DFT results

With r2SCAN, we obtain for Co2GaLa2 in Immm a net moment of 0.5 μB per atom.

Calculations on a (100)-oriented surface of CoRhY3 in P2_1/m with r2SCAN yield a surface energy of 1.0 J/m².

With r2SCAN, we obtain for AlBa3P3 in Cmce a volume of 31 Å³ per atom. Measurements on it find a volume of 30.23 Å³/atom (200 K, diffraction).

Calculations on a H interstitial defect in Ge5Ir2 in C2/c with r2SCAN yield a binding energy of one added H atom of -0.27 eV, a volume that one added H atom takes up of 6.4 Å³ and a change of the cell's net moment with one H atom added of 0.00 μB.

With HSE06, we obtain for NNb2Ti in P4/nmm a theoretical band gap of 0.0 eV.

With r2SCAN+rVV10, we obtain for Sr3B2S6 in C2/c a density of 3.13 g/cm³, an energy above competing phases of -10 meV/atom and a cohesive energy of 4.98 eV/atom.

Calculations on Cr3Ir7 in P2_1/m (elements: metals) with r2SCAN yield an energy of the cheapest swap of two unlike atoms of -0.17 eV.

Calculations on BiCl2NdO2 in P4mm with r2SCAN+rVV10 yield a density of 6.88 g/cm³ and an energy above competing phases of 0 meV/atom.

With r2SCAN, we obtain for GaAlN2 in Pna21 a theoretical band gap of 3.6 eV.

With HSE06 with spin-orbit coupling where it matters, at 300 K, we obtain for Ag2MgSe4Si in I-42m a density-of-states mass of the holes in HSE06 of 1.96 mₑ.

With an optimally tuned hybrid (PBE-based), we obtain for ordered In0.75Ga0.25P in I-42m a tuned share of exact exchange at short range of 22.0 % and a spread of the Wannier function that it's tuned on of 3.71 Å².

Calculations on MgPd3Ga2 in P-3m1 with r2SCAN yield a shear modulus of 37 GPa and a Young's modulus of 101 GPa.

Calculations on wurtz-stannite CdGeLi2S4 with derived from HSE06, and from the study of self-trapping (r2SCAN, with the carrier's self-interaction removed), with any spin-orbit correction yield a theoretical band gap, with any spin-orbit shift, less the depth of the self-trapped hole's level of 2.64 eV.

Calculations on a (010)-oriented surface of GeMn5 in Cmmm with r2SCAN yield a surface energy of 1.6 J/m².

Calculations on CaCdSb2 in Pnma with r2SCAN+rVV10 yield an energy of formation of -0.6 eV per atom.

With RPBE, we obtain for a (10-14)-oriented surface of Co3Fe2Ge in P-3m1 a surface energy of 1.7 J/m².

With r2SCAN+rVV10, we obtain for InPS4 in I-4 a density of 3.16 g/cm³, an energy above competing phases of 1 meV/atom and a cohesive energy of 3.58 eV/atom. Experimentally, InPS4 (I-4) has a density of 3.16 g/cm³ (tetragonal).

With r2SCAN, we obtain for a (11-21)-oriented surface of GdPt2Zn3 in P6/mmm a surface energy of 1.4 J/m².

Calculations on MgNZr3 in Pmn2_1 with r2SCAN yield a bulk modulus of 104 GPa.

With PBEsol, we obtain for Ta4N5 in I4/m a shear modulus of 186 GPa and a Young's modulus of 466 GPa.

Calculations on GaMn6Rh5 in Cmmm with r2SCAN yield a volume of 14 Å³ per atom.

With r2SCAN+rVV10, we obtain for BMg in R-3m a shear modulus of 66 GPa and a Young's modulus of 162 GPa.

Calculations on a (20-21)-oriented surface of Al3AuNb2 in P6_3/mmc with RPBE (remark: on (20−21), next to Nb) yield a barrier to splitting adsorbed H2 in RPBE of 0.00 eV, a transition-state energy for splitting H2 in RPBE of -0.36 eV and an energy of H2's fragments side by side in RPBE of -0.74 eV.

With r2SCAN, we obtain for a (001)-oriented surface of B2GeTa4W in I4/mcm a work function of 4.5 eV.